Computed values

[MACE-MPA-0 (machine-learned potential)] MoP [P-6m2], (11-20) surface, 11.4 Å film: surface energy σ = 2.2 J/m²
[PBEsol] GaAlO3 [R32], V_O[0] defect (site 1 of 2), 40 atoms/cell: mean outward relaxation of the nearest neighbours around the defect = -0.097 Å, greatest distance moved by any host atom = 0.329 Å
[PBEsol] rhombohedral BiAlO3, (11-20) surface, 5.4 Å thick film: conduction band minimum below the vacuum level = 2.1 eV
[r²SCAN+rVV10] Li2MgMn3O8 [R-3m], Mn_Li[0] defect, 28 atoms/cell: M_tot per cell = 24 Bohr magnetons, largest local spin magnetic moment μ_spin = 3.793 Bohr magnetons
[MACE-MPA-0+D3(BJ) (machine-learned potential)] BaBiO2Br [I4mm], (100) surface, 8.1 Å film: surface energy σ = 0.7 J/m²
[PBE+D3(BJ)] SrZrTe6 [Amm2], two-dimensional structure, 1 layer thick: ΔEf = -0.6 eV/atom
[r²SCAN+D4] calcium dialuminate (CaAl4O7) [C2/c]: V/N = 12 Å³/atom [observed: volume 12.40 Å³/atom (diffraction)]
[PBE] ScNbRu2Si2 [Pmn21]: DOS within ~0.4 eV of EF = 0.601 states/eV per atom
[WC] CdZnS2 [R3m], (11-20) surface, 6.0 Å thick film: computed bandgap = 2.3 eV
[PBE] CsKMnH6 [F-43m], (1 1 0) surface, 6.0 Å thick film: largest local spin magnetic moment μ_spin = 2.837 Bohr magnetons
[PBE] magnesium orthostannate (Mg2SnO4) [Pbam], (1 0 0) surface, 10.4 Å thick film: conduction band minimum below the vacuum level = 4.8 eV
[PBE+D3(BJ)] SiV2MoO10 [P-4], sheet, 1 layer: ionization potential = 8.3 eV